When VTaTiC₃ (P3m1) is calculated with PET-OMat-S (machine-learned potential), the volume is 10.2 A^3/atom.
We ran r2SCAN on Mg₂Cd₂SeTe₃ (Cm) (+0.8% strain applied along the [001] axis) and found that its volume is 32.7 A^3/atom.
In the lab, CdS (F-43m) shows a volume of 24.81 Å³/atom (diffraction). We ran AM05 on CdS (P6₃/mmc) and found that its volume is 20.2 A^3/atom.
In the lab, unstrained SrNbO3 (Pnma) shows a volume of 13.07 Å³/atom (diffraction). When cubic perovskite SrNbO₃ (Pm3̄m) (+2% strain applied along the [001] axis) is calculated with PBEsol, the volume is 13.1 A^3/atom.
When KInSn (F4̄3m) is calculated with SCAN, the volume is 33.4 A^3/atom.
When AlB3N4 (Pm) (+1% uniaxial strain along [100]) is calculated with rev-vdW-DF2, the volume is 7.7 A^3/atom.
Experimentally, WS2 (R3m) has a volume of 17.74 Å³/atom (diffraction). We ran PBE+D3(BJ) on WS2 (Pmn21) and found that its volume is 17.8 A^3/atom.
We ran MACE-MPA-0 (machine-learned potential) on RuAl₂ (I4/mmm) and found that its volume is 13.8 A^3/atom.
Experiment gives Li2Sn5 (P4/mbm) a volume of 23.56 Å³/atom (diffraction). We ran PET-OMAD-S (machine-learned potential) on Li2Sn5 (P4/mbm) and found that its volume is 22.9 A^3/atom.
In experiments on Sb2Te3 (R-3m), the volume is 31.24 Å³/atom (diffraction). We ran PET-OMat-S+D3(BJ) (machine-learned potential) on Sb2Te3 (R-3m) and found that its volume is 31.9 A^3/atom.
When Hf3Ti3C4 (P3m1) (at 12 GPa) is calculated with PET-OMAD-S (machine-learned potential), the volume is 12.7 A^3/atom.
When Ru₂Ir₅Co₅ (P3m1) (-2.25% (0001) biaxial strain) is calculated with PET-OMat-S (machine-learned potential), the volume is 12.7 A^3/atom.
When Ga₅AlN₄P₂ (P3m1) (-1.5% (0001) biaxial strain) is calculated with PBE, the volume is 14.0 A^3/atom.
When Pb2TiNbO6 (P4/mmm) (-4.5% uniaxial strain along [110]) is calculated with PW91, the volume is 13.0 A^3/atom.
We ran PBE on Ni3Ag (Fm-3m) and found that its volume is 12.6 A^3/atom.
When Al4P2AsSb (P-42m) is calculated with PBEsol, the volume is 23.1 A^3/atom.
When Al₄Ga₃As₇ (R3m) is calculated with PBE, the volume is 23.6 A^3/atom.
We ran PW91 on wurtzite Si₀.₅Ge₀.₅ (P6₃mc) and found that its volume is 21.9 A^3/atom.
We ran r2SCAN on ordered Na₀.₈Li₀.₂F (I4/mmm) (-1% (001) biaxial strain) and found that its volume is 11.3 A^3/atom.
Measurements on ZnO (P63mc) find a volume of 11.90 Å³/atom (293 K, diffraction). When rock-salt ZnO (Fm-3m) is calculated with PET-MAD-S 1.6 (machine-learned potential), the volume is 9.7 A^3/atom.
When TaNbO₅ (Pm) is calculated with PBEsol, the volume is 13.8 A^3/atom.
When Sn₃Si₂GeSe₁₂ (P2) (P = 2.5 GPa) is calculated with PBE, the volume is 26.9 A^3/atom.
When Zr₃InN₄ (Pm3̄m) is calculated with SevenNet-0 (machine-learned potential), the volume is 12.4 A^3/atom.
We ran r2SCAN on Pb₃HfZr₂O₉ (Cmmm) and found that its volume is 14.3 A^3/atom.